* hexagonal Cd2TaAlB8 (P6/mmm, hexagonal): DFT (PBEsol) (remark: without LO-TO splitting) highest zone-center phonon frequency 908 cm⁻¹
* tetragonal In2Sc2Zr (I4/mmm, tetragonal): DFT (PBEsol) (remark: without LO-TO splitting) highest zone-center phonon frequency 176 cm⁻¹
* tetragonal Sr2Fe2OS2Br2 (I4/mmm, tetragonal): hybrid DFT (HSE06) (remark: without LO-TO splitting) highest zone-center phonon frequency 307 cm⁻¹
* orthorhombic Ti2GaP (Cmcm, orthorhombic), on the lattice of Zr2GaP: PET-OMat-S (machine-learned potential) (remark: without LO-TO splitting) highest zone-center phonon frequency 334 cm⁻¹
* rhombohedral molybdenum(IV) sulfide, at 4 GPa: vdW-DF-cx (remark: without LO-TO splitting) highest zone-center phonon frequency 471 cm⁻¹ [expt.: MoS2 (P63/mmc) at ambient pressure: highest zone-centre phonon 470 cm⁻¹ (300 K, infrared reflectivity)]
* tetragonal AgCuIn2Te4 (I-4, tetragonal), at 3 GPa: hybrid DFT (HSE06) (remark: without LO-TO splitting) highest zone-center phonon frequency 188 cm⁻¹
* tetragonal ZrTa7 (P4/mmm, tetragonal): EAM (force field) (remark: without LO-TO splitting) highest zone-center phonon frequency 193 cm⁻¹
* rhombohedral La2PtSe (R-3m, rhombohedral): DFT (PBEsol) (remark: without LO-TO splitting) highest zone-center phonon frequency 152 cm⁻¹